First-principles data

According to PBE, orthorhombic PtPdSn8 (C222) has an energy of formation of -0.26 eV per atom.
At the MACE-MPA-0 (machine-learned potential) level, tetragonal ordered W0.5Mo0.5O3 (P4cc) (-0.8% (001) biaxial strain) shows a volume of 14.3 Å³ per atom.
At the LDA level, monoclinic HfZrN2O (Cm) shows a theoretical band gap of 1.69 eV.
According to LDA, BaMg2P2 (P-3m1) (+2.25% biaxial strain in the (0001) plane) has a mean electron mass of 0.38 electron masses.
According to GFN1-xTB (tight binding), zinc-blende AlAs (F-43m) (2 GPa) has a volume of 21.1 Å³ per atom. When AlAs (F-43m) at ambient pressure is measured, the volume is 22.67 Å³/atom (diffraction).
At the PET-OMat-S (machine-learned potential) level, rhombohedral ordered Sc0.6In0.4N (R-3m) (2 GPa) shows a volume of 12.0 Å³ per atom.
At the r²SCAN level, orthorhombic Na4Pd3AuPb4 (C222) shows a theoretical band gap of 0.00 eV.
According to PBE, monoclinic PdNi3Si4 (Pm) (remark: doubtful: it includes the strain energy of another functional's geometry) has an energy of formation of -0.46 eV per atom.
According to MEAM (force field), 8H-SiC (P63mc) (+2% biaxial strain in the (0001) plane, other dimensions held) has an energy relative to the unstrained cell of 14.67 meV/atom and a mean in-plane stress, positive in tension of 10.91 GPa.
At the PBE level, monoclinic GeNb3C3Sn (Pm) shows a density of states within about 0.2 eV of the Fermi level of 0.382 states/eV per atom.
According to PBE, a sheet of Zr3SnS8 has an energy of formation of -1.22 eV per atom.
According to PBEsol, orthorhombic TbCo2Ni3 (Cmmm) (-2% (100) biaxial strain) has a net moment of 1.59 μB per atom.